ScZnIn (space group Imm2, #44) by r2SCAN -> atomic volume 20.0 Å³/atom
Ba3P2 (space group P-3m1, #164) by r²SCAN+rVV10 -> atomic volume 35.2 Å³/atom
ScAl2CON (space group R-3m) by r2SCAN -> atomic volume 11.1 Å³/atom
C10H8F3NO (space group P-1, #2) by r²SCAN+rVV10 -> atomic volume 9.3 Å³/atom [expt.: volume = 10.44 Å³/atom (273 K, diffraction)]